DFT results

tetragonal AlGa₂InP₄ (space group P4̄m2), +1% biaxial strain in the (001) plane, other dimensions held | revM06 (remark: doubtful: the k-points may have missed a band edge, or a crossing of bands) | calculated band gap: 3.4 eV
AgAlTe2 (space group Pmn21) | HSE06 hybrid DFT | calculated band gap: 0.7 eV [measured: AgAlTe2 (I-42d): band gap 2.35 eV]
cubic InCuAgSc (space group F4̄3m), +2% biaxial strain in the (001) plane | HISS | calculated band gap: 0.0 eV
tetragonal ZnSO₄ (space group I4̄) | HSE06 hybrid DFT | calculated band gap: 6.6 eV
hexagonal MgBr₂ (space group P6₃mc) | r2SCAN+D3(BJ) | calculated band gap: 5.2 eV [measured: MgBr2 (P-3m1): band gap 8.2 eV]
NiCu3 (space group C2/m) | HSE06 hybrid DFT | calculated band gap: 0.0 eV [measured: Cu0.75Ni0.25 (alloy, Fm-3m): band gap 0 eV (metallic, no gap)]
ilmenite CdSnO3 (space group R-3), -0.75% uniaxial strain along [11-20] | GW (G₀W₀@PBE) | calculated band gap: 2.3 eV [measured: unstrained CdSnO3 (ilmenite, R-3): band gap 3.07 eV]
PdPtSn2S8 (space group P-1), +3.6% biaxial strain in the (100) plane | optB88-vdW | calculated band gap: 0.4 eV
tetragonal TiZnCu₂S₄ (space group I4̄2m) | GGA-PBEsol | calculated band gap: 0.6 eV
Cu, +3.6% shear strain between [001] and [110] | HSE06 hybrid DFT | calculated band gap: 0.0 eV [measured: unstrained Cu (Fm-3m): band gap 0 eV (a metal, no gap)]
orthorhombic ordered Ba₂Zn₀.₅Cd₀.₅ (space group Cmmm), -4.5% biaxial strain in the (001) plane | HSE06 hybrid DFT | calculated band gap: 0.0 eV
trigonal ordered Mg₀.₅Zn₀.₅O (space group P3m1), 3 + 3 superlattice | TASK | calculated band gap: 2.9 eV [measured: Mg0.5Zn0.5O (alloy, P63mc): band gap 4.5 eV (film)]
NaAgF6 (space group R-3m), at 1.5 GPa | DSH | calculated band gap: 5.2 eV
rhombohedral InCsCl₂ (space group R3̄m), on the lattice of CsInBr2 | GGA-PBEsol | calculated band gap: 2.8 eV
tetragonal Pd₄Ag₄Ge (space group I4/mmm) | r2SCAN meta-GGA | calculated band gap: 0.0 eV
orthorhombic Ga₄HgZnPd₂La₂ (space group C222) | GGA-PBEsol | calculated band gap: 0.0 eV